| formula | symmetry | case | method | remark | result | expt. |
|---|---|---|---|---|---|---|
| Ag₂ZnGa(010) | Pmm2, #25 | - | r2SCAN+rVV10 | - | specific surface energy 1.03 J/m² | - |
| TlScS₂ | R3̄m, #166 | - | r2SCAN+rVV10 | - | bulk elastic modulus 59 GPa | - |
| Ti₄P₃S | P6₃/mmc, #194 | - | r²SCAN | the magnetic order is undecided | largest atomic magnetic moment 0.40 μ_B; Js 0.12 T; absolute spin polarisation at the Fermi level 1 %; lowest energy among non-FM spin configurations, referenced to FM 2 meV per magnetic atom | - |
| MgCd₃Si₄P₈ | Cc, #9 | - | HSEsol | - | magnetization M 0.00 Bohr magnetons per atom | - |
| VGe | Pnma, #62 | - | r²SCAN | - | heat of formation -0.13 eV atom⁻¹ | - |
| Cs₂CuCdInS₄ | Cc, #9 | - | r²SCAN | - | magnetization M 0.00 Bohr magnetons per atom | - |
| La₃YCr₄O₁₆ | P1, #1 | - | r2SCAN+U | - | heat of formation -2.78 eV atom⁻¹ | - |
| Co₂Ge₃Te₃ | R3̄, #148 | temperature: 600, bands: hse06, doping: 21 | r2SCAN's bands fitted to HSE06's (with spin-orbit coupling) | - | HSE06+SOC band gap of the bands used (negative for band overlap) 0.77 eV | - |
| Si₂O(O₂)₃ | R3̄m, #166 | - | HSE06 | - | calculated smallest direct gap 4.64 eV | - |
| SrZnOS | R3m | - | rev-vdW-DF2 | - | V/N 19.4 Å3/atom | - |
| MnInAsO₆ | P312, #149 | - | r2SCAN+U | - | calculated band gap Eg 2.76 eV | - |
| K₂C₈Br | R3̄m, #166 | - | r²SCAN | - | V/N 17.2 Å3/atom | - |
| Bi₂MgTiO₆ | R3, #146 | - | HSE06 | - | optical permittivity ε_opt 5.26; lowest zone-centre optical mode frequency 75 cm⁻¹; top of the phonon spectrum at Γ with the LO–TO correction applied 727 cm⁻¹ | - |
| K₂Ge₂O₃ | I2₁3, #199 | bands: hse06, direction: fastest, kelvin: 300, field: 300, length: 50 | ensemble Monte Carlo (on r2SCAN's valleys corrected by HSE06) | with couplings borrowed from higher states | electron peak velocity v_peak 0.88 10⁷ cm/s; field required for 90% of maximum electron velocity 1200 kV/cm; electron drift velocity at 300 kV/cm 0.40 10⁷ cm/s; electron ⟨E⟩ at 300 kV/cm 0.050 eV; transient electron drift velocity averaged over the initial 50 nm at 300 kV/cm 0.39 10⁷ cm/s; electron drift mobility in the field direction from Monte Carlo simulation 18 cm2/V·s | - |
| Co3Mn7O11 | P21 | - | r2SCAN+U | - | bulk elastic modulus 123 GPa | - |
| AlZr₆N₈ | Fm3̄m, #225 | - | r²SCAN | - | minimum plasma frequency over polarization directions 5.46 eV; middle principal plasma frequency normalised by the highest 1; solar absorptance of a flat surface 42 %; visible light transmittance of a film 200 nm thick 15 %; LSPR quality factor −ε′/ε″ (λ = 555 nm) 0.00; spectral reflectance at 555 nm 10 % | - |
| Sr₂Pb | P6̄2m, #189 | - | r²SCAN | - | V/N 39.5 Å3/atom | Sr2Pb (Pnma): volume 38.47 Å³/atom (diffraction) |
| Mg₆Zn₃Ga | P6₃mc, #186 | - | r²SCAN | - | middle principal plasma frequency normalised by the highest 0.92; solar absorptance of a flat surface 22 %; visible light transmittance of a film 10 nm thick 14 %; LSPR quality factor −ε′/ε″ (λ = 300 nm) 2.77; spectral reflectance at 300 nm 81 %; reflectance difference between polarizations at 300 nm 1 points | - |
| ordered CdSe₀.₂₅S₀.₇₅ | I4̄2m, #121 | - | AMSET (on r2SCAN's bands) | - | electron mobility (μe) in the PD 323.0 cm2/V·s; μp in the photodiode 18.7 cm2/V·s | - |
| ordered Cd₀.₅Zn₀.₅Se | I4̄2d, #122 | temperature: 300 | Boltzmann equation in r2SCAN+rVV10 | - | average lattice thermal conductivity at 300 K (r2SCAN+rVV10) 5.6 W/mK; smallest principal value of the lattice thermal conductivity tensor at 300 K from the Boltzmann transport equation with r²SCAN 5.21 W/mK; max/min LTC anisotropy at 300 K (DFT-r2SCAN + BTE) 1.11; r2SCAN Boltzmann-equation mean phonon linewidth relative to frequency at 300 K 1.95 %; coherence fraction κC/(κP + κC) at 300 K from r2SCAN BTE calculations 2.50 % | - |
| TlMoBr₄ | P2₁/c, #14 | - | r²SCAN | - | magnetization M 0.00 Bohr magnetons per atom | - |
| Sc3As2S | Immm | - | PBEsol | - | heat of formation -1.64 eV atom⁻¹ | - |
| AgZn₂InTe₄ | I4̄, #82 | - | HSE06 | - | HSE06 maximum zone-center phonon frequency without the non-analytical term correction 176 cm⁻¹; maximum IR mode intensity calculated with HSE06 299 km/mol per formula unit; total IR intensity per unit volume (HSE06) 4.17 km/mol per Å³; relative contribution of the most intense peak to the total infrared intensity at the HSE06 level 29 % | - |
| MoGe2 | P6222 | - | r²SCAN | - | bulk elastic modulus 178 GPa | - |
| CuCdPtTiO6 | P2221 | - | r2SCAN+rVV10 | - | heat of formation -1.66 eV atom⁻¹ | - |
| CaScTaNbO3N3 | R3 | - | HSE06 | - | calculated smallest direct gap 3.35 eV; calculated fundamental gap including spin–orbit effects 3.19 eV; density ρ 6.20 g/cm^3; energy above the lowest-energy combination of other phases 127 meV per atom | - |
| Ba₃SrGa₃Al₃O₁₂Te | R3c, #161 | - | HSE06 | - | calculated smallest direct gap 3.33 eV; calculated fundamental gap including spin–orbit effects 3.13 eV | - |
| SrNi₂P₂ | I4/mmm, #139 | - | r²SCAN | - | Allen-Dynes logarithmic average frequency ωln calculated with the r2SCAN functional 16.2 meV; clean-limit London penetration depth (r2SCAN) 51 nm; ξ_clean (r²SCAN) 162 nm; superconducting gap variation over the Fermi surface (r2SCAN) 55 %; λep⟨(ħω)²⟩ with the r²SCAN functional 276 meV² | - |
| Mg₇Ga₃ | P6₃mc, #186 | - | r²SCAN | - | bulk elastic modulus 47 GPa | - |
| K3NaTa4O12 | Im-3m | - | r²SCAN | - | magnetization M 0.00 Bohr magnetons per atom | - |
| Si₂P₂Se | Imm2, #44 | - | r2SCANh | - | magnetization M 0.00 Bohr magnetons per atom | - |
| MgGaON | Pca2₁, #29 | - | HISS | - | calculated electronic band gap at the HISS level 4.25 eV; calculated HISS minimum direct gap minus fundamental gap 0.02 eV | - |